Simulation summary

r2SCAN+rVV10 predicts that GeAs₄S₈ in F4̄3m has an average volume per atom of 22.3 Å^3/atom.

vdW-DF3-opt2 predicts that rhombohedral Bi₂Se₃ in R3̄m has an average volume per atom of 28.9 Å^3/atom. In the lab, Bi2Se3 (R-3m) shows a volume of 28.38 Å³/atom (diffraction).

r2SCAN meta-GGA gives Mo₈Si₁₅Sb in P4mm an average volume per atom of 13.8 Å^3/atom.

r2SCAN meta-GGA predicts that CuVS₃ in Pnma has an average volume per atom of 18.0 Å^3/atom.

DFT (PBEsol) predicts that cubic KTaO₃ has an average volume per atom of 12.7 Å^3/atom. As measured, it has a volume of 12.69 Å³/atom (298 K, diffraction).

r2SCAN meta-GGA predicts that W7Tc5Zn2Si22 in Cmmm has an average volume per atom of 13.2 Å^3/atom.

r2SCAN meta-GGA predicts that CsTh₂Ni₆Si₆ in I4/mmm has an average volume per atom of 18.3 Å^3/atom.

r2SCAN meta-GGA gives ordered BaMg₀.₅Zn₀.₅Pt in P4̄m2 an average volume per atom of 26.0 Å^3/atom.

r2SCAN meta-GGA predicts that Zr₄Au₂C₃ in P3̄m1 has an average volume per atom of 15.5 Å^3/atom.

r2SCAN meta-GGA gives TaW₃Ir₄Pt₄ in C2/m an average volume per atom of 15.1 Å^3/atom.

r2SCAN meta-GGA gives Zr3In2N2 in R-3m an average volume per atom of 16.9 Å^3/atom.

r2SCAN meta-GGA gives Ru8BeGa23 in C2/m an average volume per atom of 17.4 Å^3/atom.